{"compound": "PbSn2Si5", "space_group": "Cmm2", "method": "DFT-LDA", "near-Fermi-level density of states (DOS, window half-width ≈ 0.2 eV) [states/eV per atom]": 0.082}
{"compound": "GeBi4Te7", "space_group": "P-3m1", "system": "+3% shear deformation between [1-100] and [0001]", "measured": "unstrained GeBi4Te7 (P-3m1): band gap 0.21 eV (powder, temperature dependence of resistivity in the intrinsic region)", "method": "rVV10", "computed smallest direct gap [eV]": 0.369}
{"compound": "Sn2Pb2S3Se", "space_group": "Pmmm", "method": "PET-OMat-S (machine-learned potential)", "volume per atom [Å^3/atom]": 27}
{"compound": "Sr3As2", "space_group": "P-3m1", "method": "N12", "K0 [GPa]": 34}
{"compound": "RuLaBa2O6", "space_group": "R-3", "system": "(0001) in-plane biaxial strain of -0.75%", "measured": "unstrained RuLaBa2O6 (P-1): volume 15.59 Å³/atom (diffraction)", "method": "DFT (PBEsol)", "remark": "not the ground state", "volume per atom [Å^3/atom]": 15}
{"compound": "Ti2SiSn", "space_group": "I-4m2", "system": "in the unit cell of Ti2AlSn", "method": "HSE06 hybrid DFT", "remark": "without LO-TO splitting", "highest phonon wavenumber at q = 0 (without LO–TO splitting) [cm⁻¹]": 281}
{"compound": "Hg5S2Te3", "space_group": "Imm2", "method": "r2SCAN meta-GGA", "remark": "doubtful: two programs disagree under PBEsol", "volume per atom [Å^3/atom]": 31}
{"compound": "PtSnS2Se2", "space_group": "P3m1", "method": "r2SCAN+rVV10", "min. optical phonon freq. at Γ (imag. as negative) [cm⁻¹]": 16.91}